* selenium (space group No. 152): r2SCAN+rVV10 (remark: doubtful: it relaxed to a cell whose proportions differ from the given one's by over 8%) computed bandgap 1.06 eV; vs experimental value: band gap 1.8 eV (grey (trigonal))
* ordered In0.2Ga0.8Bi (space group No. 160): PBE ΔEf 0.02 eV per atom
* famatinite Cu3SbS4, +1% (001) biaxial strain: PET-OMAD-S (machine-learned potential) E(ε) − E(0) 0.672 meV per atom, average in-plane stress (σxx + σyy)/2 (tensile > 0) 0.580 GPa
* LaAlSc2O6 (space group No. 123): PBEsol V/N 12.9 Å^3/atom
* Al4N3P (space group No. 187): GW (G₀W₀@PBE) computed Eg^dir 0.775 eV
* AuHgSn8 (space group C222), -1.6% uniaxial strain along [100]: PBE V/N 27.2 Å^3/atom
* NbMo2S3Se3 (space group No. 156): GFN1-xTB (tight binding) (remark: doubtful: it relaxed to a cell whose proportions differ from the given one's by over 8%; without LO-TO splitting) ω_max(Γ) 365 1/cm
* AuIn4 (space group No. 68), +1.5% (001) biaxial strain: MACE-MPA-0 (machine-learned potential) V/N 26.0 Å^3/atom
* ordered Sn0.5Ge0.5 (space group No. 194): GFN1-xTB (tight binding) B0 98 GPa
* Al2BN3 (space group No. 156), external pressure of 4 GPa: r2SCAN (remark: doubtful) CBM effective mass 0.65 m₀
* ordered Sn0.5Ge0.5O, isolated sheet: PBE (remark: doubtful) electron affinity χ 3.52 eV
* ordered CuIn0.5Al0.5Te2 (space group No. 82): LDA CBM effective mass 0.05 m₀
* TiZr2Ta5Si4 (space group No. 35), uniaxially strained by -3% along [010]: r2SCAN V/N 16.4 Å^3/atom
* Co5SbO12 (space group No. 12), shear strain of +1.5% between the [010] and [001] directions: PBE+D3(BJ) average nearest-neighbor distance 1.896 angstrom, smallest first-neighbour distance of antimony 2.013 angstrom, maximum first-shell Sb–neighbour separation r_max 2.015 angstrom
* ordered Ge0.5Sn0.5S0.5Se1.5, isolated sheet: PBE computed bandgap 0.27 eV
* FeCoF4 (space group No. 65): vdW-DF-C09 V/N 11.6 Å^3/atom
* CaPtCdSn (space group No. 38), -1.5% (010) biaxial strain: MACE-MPA-0 (machine-learned potential) E(ε) − E(0) 2.606 meV per atom, average in-plane stress (σxx + σyy)/2 (tensile > 0) -1.265 GPa
* NaGaS2 (space group P-6m2): PBE+D3(BJ) ΔEf -0.29 eV per atom
* Ga2NSb (space group No. 115): PBEsol ρ_calc 6.107 g/cm^3, average nearest-neighbor distance 2.190 angstrom, a 3.623 angstrom, lattice parameter c 5.699 angstrom, average nearest-neighbor distance at the 4-coordinate N site 2.044 angstrom
* B2 ZrRu (space group No. 221), external pressure of 20 GPa: PBEsol density of states within about 0.2 eV of the Fermi energy 0.292 states/eV per atom, mean carrier speed at the Fermi energy 7.218 10⁵ m/s, Tm 2888 K; vs experimental value: ZrRu (Pm-3m) at ambient pressure: melting point 2403 K
* CeCo2Ga2 (space group No. 139): PET-OMat-S (machine-learned potential) C44 33.66 GPa
* HfW3Mo2N6 (space group No. 12), -3.6% (001) biaxial strain: PBE V/N 9.9 Å^3/atom
* ordered In0.5Ga0.5AlO3 (space group No. 8), shear strain of +1.5% between the [001] and [010] directions: r2SCAN (remark: doubtful) directionally averaged hole effective mass (harmonic mean) 4.073 m₀
* TiSiC2 (space group No. 156), +1.5% (0001) biaxial strain: RPBE directionally averaged hole effective mass (harmonic mean) 0.334 m₀
* ordered Mg0.5Zn0.5O (space group No. 166), -1.5% (0001) biaxial strain: PET-OMat-S (machine-learned potential) V/N 9.7 Å^3/atom
* indium monotelluride (space group No. 58): PBEsol ρ_calc 6.716 g/cm^3, average nearest-neighbor distance 2.864 angstrom, a 4.605 angstrom, length of lattice vector b 11.76 angstrom, lattice parameter c 4.428 angstrom, average nearest-neighbor distance at the 3-coordinate Te site 2.919 angstrom; vs experimental value: InTe (I4/mcm): density 6.29 g/cm³ (298 K)
* TiSnS4 (space group P-3m1), +0.8% biaxial strain in the (0001) plane: LDA min. optical phonon freq. at Γ (imag. as negative) 36.03 1/cm
* cadmium(II) iodide (space group No. 166): SevenNet-0+D3(BJ) (machine-learned potential) C44 4.75 GPa, Poisson's ratio (Voigt–Reuss–Hill average) 0.322; vs experimental value: CdI2 (CdI2 type, P-3m1): Poisson's ratio 0.305 (298 K, Hill average from single-crystal constants, Brillouin scattering)
* aluminium chloride (space group No. 167): r2SCANh computed Eg^dir 4.591 eV
* ZrW2MoN4 (space group No. 156): r2SCAN V/N 10.6 Å^3/atom
* GaScO3 (space group No. 161), keeping the GaAlO3 lattice: PBEsol (remark: without LO-TO splitting) ω_max(Γ) 813 1/cm
* La3ScO6 (space group R-3), -1.5% biaxial strain in the (11-20) plane: PET-OMAD-S (machine-learned potential) E(ε) − E(0) 3.143 meV per atom, average in-plane stress (σxx + σyy)/2 (tensile > 0) -2.142 GPa